Computed values

According to optB88-vdW+U, Cu2CdSiSSe3 (Cm, no. 8) has a volume of 22.2 Å³/atom.
At the HISS level, Hg2Cu3 (C2/m) shows a volume of 15.6 Å³/atom.
At the r²SCAN+rVV10 level, Ca3In2Ge (Cmmm) shows a volume of 26.3 Å³/atom.
According to r²SCAN+SOC, SrRhGe3 (I4mm, no. 107) (at 5 GPa) has a volume of 19.1 Å³/atom.
According to r²SCAN+SOC, YGa (Cmcm, no. 63) has a volume of 23.9 Å³/atom. When YGa (Cmcm) is measured, the volume is 23.79 Å³/atom (diffraction).
At the r2SCAN level, Sc2Y (P6/mmm, no. 191) shows a volume of 27.4 Å³/atom.
According to r2SCAN, V4Fe (I4/m, no. 87) (at 6 GPa) has a volume of 12.1 Å³/atom.
According to r²SCAN+rVV10, NiGeO3 (R-3) has a volume of 9.5 Å³/atom.
According to r2SCAN, HfZrO4 (Cmmm) (at 3 GPa) has a volume of 12.5 Å³/atom.
According to r2SCAN, strontium gallium tantalate (C2/m, no. 12) has a volume of 12.3 Å³/atom. Measurements on Sr2GaTaO6 (I4/m) find a volume of 12.27 Å³/atom (298 K, diffraction).
According to SevenNet-l3i5 (machine-learned potential), infinite-layer SrCuO2 (P4/mmm, no. 123) has a volume of 13.6 Å³/atom.
According to EAM (force field), MoSi2-type Au2Al (-1% biaxial strain in the (001) plane) has a volume of 17.4 Å³/atom.